We ran PBEsol0 on HfZrO4 (P-4m2, no. 115) and found that its computed smallest direct gap is 6.792 eV. When WSSe (P-6m2, no. 187) is calculated with rVV10, the computed smallest direct gap is 0.992 eV. Measurements on WSSe (alloy, P63/mmc) find an optical gap of 1.77 eV (1 layer, micro-photoluminescence peak). We ran LDA+U on NbLi8K2SbO10 (P1, no. 1) and found that its computed smallest direct gap is 3.563 eV. We ran HSE06 on Zr3Pb2CaO9 (P4mm, no. 99) (-0.5% biaxial strain in the (001) plane) and found that its computed smallest direct gap is 4.605 eV. When trigonal Se is calculated with LDA (VWN), the computed smallest direct gap is 0.942 eV. Experimentally, it has a smallest direct gap of 1.95 eV (at an unstated temperature). When ZnSiN2 (P3m1) (at 4.5 GPa) is calculated with HSE06, the computed smallest direct gap is 1.981 eV. When Cs2Se (P63/mmc, no. 194) (at 0.5 GPa) is calculated with LDA, the computed smallest direct gap is 2.210 eV. We ran PBE0@PBE on Mg2Cd3Zn3O8 (P3m1) and found that its computed smallest direct gap is 2.392 eV.